First-principles data

At the DFT-r2SCAN level, TiTaSiGe (space group Pmmn, no. 59) shows a density of states within about 0.2 eV of the Fermi energy of 0.416 states/eV per atom.

At the DFT-PBE level, CaBe2Ge2-type LaNi2As2 (-3.6% biaxial strain in the (001) plane) shows a lattice parameter a of 4.119 Å, a c-axis length of 9.876 Å, a ρ_calc of 8.050 g/cm³, a mean nearest-neighbour distance of 2.553 Å, a shortest Ni–X distance (X in the first shell) of 2.393 Å and a maximum distance from Ni to its first-shell neighbors of 2.447 Å. In the lab, unstrained LaNi2As2 (tetragonal CaBe2Ge2-type, P4/nmm) shows c = 9.47 Å (diffraction).

At the PET-OMAD-S+D3(BJ) (machine-learned potential) level, In3GaSe3S (space group P3m1) (+1.6% biaxial strain in the (0001) plane) shows a volume per atom of 26 Å³ per atom.

At the DFT-PBEsol level, IrCu (space group P-6m2) (-1.5% uniaxial strain along [1-100]) shows a theoretical E_g of 0.0 eV.

At the PW91 level, 2H-SiC (space group P63mc) (started as wurtzite) (remark: doubtful: it includes the strain energy of another functional's geometry) shows an E − E(Cm) of -625.3 meV/atom.

At the SevenNet-l3i5 (machine-learned potential) level, ordered W0.5Mo0.5O3 (space group Pmm2, no. 25) shows a lowest q = 0 optical phonon frequency ν_opt (minus sign if imaginary) of -179.5 cm⁻¹.

At the DFT-PBEsol level, ZnSnPAs (space group I212121, no. 24) (+2% biaxial strain in the (001) plane, other dimensions held) shows a theoretical E_g of 0.0 eV.

At the r2SCAN+rVV10 level, HgGeO3 (space group C2/m, no. 12) (remark: doubtful: it includes the strain energy of another functional's geometry) shows a formation enthalpy of -1.2 eV/atom.

According to GFN1-xTB (tight binding), ZrWS4 (space group Pc, no. 7) (remark: without LO-TO splitting) has an ω_max(Γ) of 390 cm⁻¹.

According to SevenNet-l3i5 (machine-learned potential), Sc2AgCuCl8 (space group P-4, no. 81) (+1.5% biaxial strain in the (110) plane) has a strain-induced change in total energy of 0.276 meV/atom and a mean in-plane stress σ_∥ (positive = tensile) of 0.107 GPa.

According to DFT-PBE, In3AlP2As2 (space group Cm, no. 8) has a formation enthalpy of -0.3 eV/atom.

At the PET-OMAD-S (machine-learned potential) level, ordered Ge0.75Si0.25 (space group R3m, no. 160) (-2% biaxial strain in the (10-10) plane) shows a volume per atom of 21 Å³ per atom.

At the MACE-MPA-0 (machine-learned potential) level, NbMnIrNi (space group Pmm2) (+0.5% uniaxial strain along [100]) shows a strain-induced change in total energy of 0.204 meV/atom and a uniaxial stress σ (positive in tension) of 0.914 GPa.

At the Tersoff (force field) level, ordered Ge0.125Si0.875 (space group Pmm2, no. 25) (+4.5% shear strain between [100] and [010]) (remark: without LO-TO splitting) shows an ω_max(Γ) of 533 cm⁻¹.

At the GFN1-xTB (tight binding) level, Nb2WMoSe8 (space group Pmm2, no. 25) (+1% biaxial strain in the (010) plane, other dimensions held) shows a density of states within about 0.4 eV of the Fermi energy of 0.615 states/eV per atom, a strain-induced change in total energy of 1.619 meV/atom and a mean in-plane stress σ_∥ (positive = tensile) of 1.194 GPa.

According to PW91, AsVSe4 (space group P-6m2, no. 187) (remark: doubtful: it includes the strain energy of another functional's geometry) has a formation enthalpy of -0.2 eV/atom.

At the GW (G0W0@PBE) level, K2Ca2AsP (space group P4mm) shows a theoretical E_g of 2.1 eV.

According to revPBE, orthorhombic RuB2 (-0.8% uniaxial strain along [100]) has a theoretical E_g of 0.0 eV. Experiment gives unstrained RuB2 (orthorhombic layered, puckered boron honeycomb, Pmmn) a band gap of 0 eV (metallic, no gap).

According to DFT-r2SCAN, CsMn2O3 (space group R-3m, no. 166) has a maximum local spin moment of 4.460 Bohr magnetons.

According to PBE+U, CaCoV3O10 (space group P-1, no. 2) has a volume per atom of 13 Å³ per atom.

At the PBE+U level, CaMnF5 (space group C2/c, no. 15) shows a formation enthalpy of -3.4 eV/atom.

At the DFT (LDA) level, a sheet of NbWMoS6 shows a density of states within about 0.2 eV of the Fermi energy of 0.364 states/eV per atom.

At the vdW-DF-cx level, GaAlAs2 (space group Cm) shows a volume per atom of 24 Å³ per atom.

According to DFT-PBE, MgZnW2O8 (space group P2, no. 3) (remark: doubtful) has a direction-averaged hole mass m_h (harmonic mean) of 2.362 m0.

At the DFT-PBEsol level, TlGaPAs (space group P3m1, no. 156) (+1% uniaxial strain along [0001]) shows an avg. transverse strain ε_T of -0.227 %.

According to WC, LaMn2Si2 (space group I4/mmm, no. 139) has a density of states within about 0.2 eV of the Fermi energy of 0.618 states/eV per atom, a near-E_F spin polarization of -11.15 % and a maximum local spin moment of 1.890 Bohr magnetons. Experimentally, LaMn2Si2 (I4/mmm) has an ordered moment of 2.74 μB (for Mn, 4.2 K, neutron powder diffraction).

According to SevenNet-l3i5 (machine-learned potential), ordered PbGe1.5Si3.5 (space group Cm, no. 8) has a formation enthalpy of 0.2 eV/atom.

According to DFT-PBEsol, BAlN2 (space group P-4m2, no. 115) (-1.5% biaxial strain in the (001) plane) has an out-of-plane strain normal to (001) of 0.985 %.

At the PBE+D3(BJ) level, a free-standing 2D crystal of BiSbSe2Te shows a theoretical E_g of 0.9 eV.

At the DFT-PBEsol level, SiGe2N4 (space group P21/m, no. 11) (+2.25% shear strain between [001] and [010]) shows a direction-averaged hole mass m_h (harmonic mean) of 1.311 m0, a strain-induced change in total energy of 1.328 meV/atom and a σ_shear of 1.608 GPa.

According to DFT-r2SCAN, In6P5As (space group C222, no. 21) (+1.2% biaxial strain in the (001) plane) has a lattice parameter a of 6.011 Å, a lattice constant b of 18.02 Å, a c-axis length of 5.861 Å, a ρ_calc of 4.806 g/cm³, a mean nearest-neighbour distance of 2.574 Å and a shortest In–X distance (X in the first shell) of 2.568 Å.

According to CHGNet 0.3.0 (machine-learned potential), MnCoNi2 (space group Pmmm) (+1% uniaxial strain along [001], other dimensions held) has a strain-induced change in total energy of 0.936 meV/atom and a uniaxial stress σ (positive in tension) of 2.431 GPa.